First-principles data

AuSiP2 (space group P-4m2) was studied in r2SCAN, where its ΔHf equals -0.12 eV atom⁻¹.
PH4Br (space group P4/nmm) (+4.5% shear strain between [100] and [001]) was studied in LDA, where its lowest q = 0 optical phonon frequency ν_opt (minus sign if imaginary) equals 58.67 cm^-1.
Within PBEsol, Au₂HPS₄ (space group P1, triclinic) (+3% (001) biaxial strain) is found to have an atomic volume of 22.7 Å3/atom.
Within PBEsol, Al₄InP₄Sb (space group I4̄, tetragonal) is found to have an εs of 12.0.
Ba3CdO4 (space group Cmmm) (on the lattice of Ba3SrO4) was studied in r2SCAN, where its computed smallest valence-to-conduction band gap at the same k-point equals 2.013 eV.
Within r2SCAN, TiSe (space group P6̄m2, hexagonal) is found to have an atomic volume of 17.1 Å3/atom. When TiSe (P63/mmc) is measured, the volume is 17.06 Å³/atom (diffraction).
YAgTe₂ (space group Pmm2, orthorhombic) was studied in PBEsol, where its bulk modulus B equals 43 GPa.
SiGeBi₂Se₆ (space group P31m, trigonal) was studied in r2SCAN+rVV10 (remark: doubtful: it includes the strain energy of another functional's geometry), where its ΔHf equals -0.43 eV atom⁻¹.